Simulation summary

NaSbF6 (Fm-3m, cubic) by DFT (LDA) -> calculated smallest direct gap 5.414 eV
GeSi2Sb4 (P21/m, monoclinic) by PET-OMat-S (machine-learned potential) -> heat of formation 0.33 eV atom⁻¹
Li2GeO3 (Cmc21, orthorhombic), -2.4% biaxial strain in the (001) plane, other dimensions held by DFT-PBEsol -> calculated energy gap 3.83 eV [experiment: unstrained Li2GeO3 (Cmc21): optical gap 6.0 eV]
Mo2Te3S, sheet by PBE+SOC -> calculated smallest direct gap 1.063 eV
BaTiO3 (Amm2), +1% biaxial strain in the (100) plane by DFT-PBEsol (remark: without LO-TO splitting) -> highest optical phonon frequency at Γ 534 1/cm [experiment: unstrained BaTiO3 (Amm2): highest zone-centre phonon 532 cm⁻¹ (Raman scattering)]
InGa3P2Sb2 (Pm, monoclinic) by MACE-MPA-0 (machine-learned potential) (remark: without LO-TO splitting) -> highest optical phonon frequency at Γ 312 1/cm
corundum-type Ga2O3, -3% biaxial strain in the (0001) plane by DFT-PBEsol -> out-of-plane strain ε⊥ for the (0001) orientation 2.417 %
AlGa2As3 (Imm2) by DFT (LDA) -> atomic volume 22.3 A^3/atom